DFT results

Bi₂Se₃ in P2₁/m, No. 11, -4.5% biaxial strain in the (100) plane, other dimensions held by PBEsol (remark: doubtful) → ⟨ε_∞⟩ 18.96, long-wavelength refractive index n_∞ averaged over polarisation directions 4.354 [measured: unstrained Bi2Se3 (R-3m): electronic permittivity = 29 (in the basal plane, 298 K, from oscillator fit, free-carrier term separated, infrared reflectance)]
ordered Tl₂Sb₀.₅As₀.₅Bi in I-4, No. 82 by HSE06 → calculated band-gap energy 0.0 eV
Ba₄MgSe₅ in R-3m, No. 166 by PBEsol → θ_D^el 209.2 K
Cd₃PbS₃Te in P3m1, No. 156 by r²SCAN (remark: without LO-TO splitting) → maximum zone-center phonon frequency (no LO-TO splitting) 288 cm^-1
AlCuInLiTe₄ in I-4, No. 82 by HSE06 → calculated band-gap energy 2.1 eV
AsLi₃SSe₃ in Cm, No. 8 by RS-DDH → calculated band-gap energy 3.0 eV
Cd₆STe₅ in C2/m, No. 12 by r²SCAN → DOS within ~0.4 eV of E_F 0.322 states/eV per atom
BaGa₂Te₄ in P4/nbm, No. 125 by LDA → cell volume per atom 32 A^3/atom
ordered Zn₀.₂₅Hg₀.₇₅S in Amm2, No. 38 by N12 → cell volume per atom 24 A^3/atom
ordered Zn₀.₇₅Cd₀.₂₅As₂ in P-3m1, No. 164 by MACE-MPA-0 (machine-learned potential) → ΔH_f 0.1 eV atom⁻¹
YbPdAg4 in F-43m by PBEsol → ΔH_f -0.2 eV atom⁻¹
Ba2V2O7 in C2/m by r²SCAN → calculated band-gap energy 3.7 eV [measured: Ba2V2O7 (P-1): band gap = 3.09 eV (powder, UV-visible absorption edge)]